| formula | symmetry | case | method | remark | result | measured |
|---|---|---|---|---|---|---|
| MgHgTe₂ | P-4m2 | (001) in-plane biaxial strain of +0.5% | DFT-HSE06 | - | computed band gap 1.36 eV | - |
| Pt₂B | P6₃/mmc | - | DFT-PBEsol | - | atomic volume 12.5 Å³/atom | - |
| NaMgSb | F-43m | - | DFT-PBEsol | - | atomic volume 27.6 Å³/atom | NaMgSb (P4/nmm): volume 27.57 Å³/atom (diffraction) |
| NbSe₂Br₂ | C2/m | - | PET-OMAD-S+D3(BJ) (machine-learned potential) | doubtful: it relaxed to a cell whose proportions differ from the given one's by over 8% | atomic volume 22.9 Å³/atom | volume 25.58 Å³/atom (293 K, diffraction) |
| InNbO₄ | I4₁/a | - | r²SCAN+rVV10 | - | atomic volume 11.4 Å³/atom | InNbO4 (P2/c): volume 11.96 Å³/atom (diffraction) |
| Al₂TaNbO₈ | Immm | - | SG4 | doubtful: it includes the strain energy of another functional's geometry | ΔH_mix relative to AlNbO₄ (Cmmm) and AlTaO₄ (Cmmm) 0.236 meV per atom | - |
| Y₃AlN | Pm-3m | (111) in-plane biaxial strain of +0.8% | PET-OMAD-S (machine-learned potential) | - | E_strain 1.648 meV per atom; avg. in-plane stress (+ = tension) 1.565 GPa | - |
| TiV2MoO6 | R3 | -2.4% biaxial strain in the (11-20) plane | DFT-HSE06 | doubtful | max. atomic spin moment m_s 2.307 μ_B | - |
| Rb₂LuGaBr₆ | R-3 | - | DFT-PBEsol | - | electron effective mass m* 0.63 m0 | - |
| Hf2Ge | I4/mcm | - | PET-OMat-S (machine-learned potential) | - | atomic volume 19.4 Å³/atom | - |
| KTl₂TaO₄ | Cm | - | DFT-PBEsol | - | computed band gap 2.89 eV | - |
| TlNO₃ | R3m | - | DFT (LDA) | - | computed band gap 2.89 eV | - |
| InGaS2 | Pmn21 | -1.6% uniaxial strain along [010] | DFT-r2SCAN | - | computed direct gap E_g,dir 2.414 eV | - |
| LaPd₄In₂ | I4/mmm | - | DFT-PBEsol | - | density of states N(E) averaged over approximately E_F ± 0.2 eV 0.461 states/eV per atom; G_VRH 35.04 GPa; Hill-averaged Young's modulus 96.09 GPa; C11 181.7 GPa; C12 119.7 GPa; C13 87.13 GPa | - |
| TiAs₂O₆H₂ | P-3 | - | DFT (LDA) | - | electron effective mass m* 1.41 m0 | - |
| TiTaMo₂ | F-43m | - | PET-OMat-S (machine-learned potential) | - | isotropic aggregate V_P 4.711 km s⁻¹; transverse elastic wave velocity in the polycrystal 1.747 km s⁻¹; elastic-constant Debye temperature T_D 232.4 K | - |